DFT results

GGA-PBEsol run on CaMg2N2 [P-3m1], -0.8% biaxial strain in the (0001) plane finished: cell volume per atom = 12.9 Å^3/atom
vdW-DF-C09 run on D022 HfAl3 finished: cell volume per atom = 17.1 Å^3/atom
GGA-PBEsol run on PtCuAl2 [P4/mmm] finished: cell volume per atom = 13.7 Å^3/atom
PET-OMAD-S (machine-learned potential) run on calcite CaCO3 finished: cell volume per atom = 12.1 Å^3/atom [experimental value: volume = 12.20 Å³/atom (diffraction)]
GGA-PBEsol run on CuS [P63/mmc] finished: cell volume per atom = 14.2 Å^3/atom [experimental value: CuS (Cmcm): volume = 16.71 Å³/atom (8 K, diffraction)]
GGA-PBE run on zinc blende AlP [F-43m] finished: cell volume per atom = 20.9 Å^3/atom
PET-OMat-S (machine-learned potential) run on hcp Cd [P63/mmc], uniaxial strain ε = +0.8% along [0001] finished: cell volume per atom = 22.7 Å^3/atom [experimental value: unstrained Cd (P63/mmc): volume = 21.59 Å³/atom (diffraction)]
GGA-PBEsol run on B1 MgS finished: cell volume per atom = 17.4 Å^3/atom [experimental value: volume = 17.61 Å³/atom (diffraction)]
PET-OMAD-S (machine-learned potential) run on Nb2HfCN2 [I4/mmm] finished: cell volume per atom = 11.0 Å^3/atom
GGA-PBEsol run on hcp Ti, (0001) biaxial strain, ε = +1.5% finished: cell volume per atom = 17.0 Å^3/atom [experimental value: unstrained Ti (P63/mmc): volume = 17.64 Å³/atom (diffraction)]
LDA run on NaTiS2 [R-3m] finished: cell volume per atom = 16.9 Å^3/atom [experimental value: volume = 17.87 Å³/atom (diffraction)]
optB88-vdW run on TaWMo2 [P2/m] finished: cell volume per atom = 16.4 Å^3/atom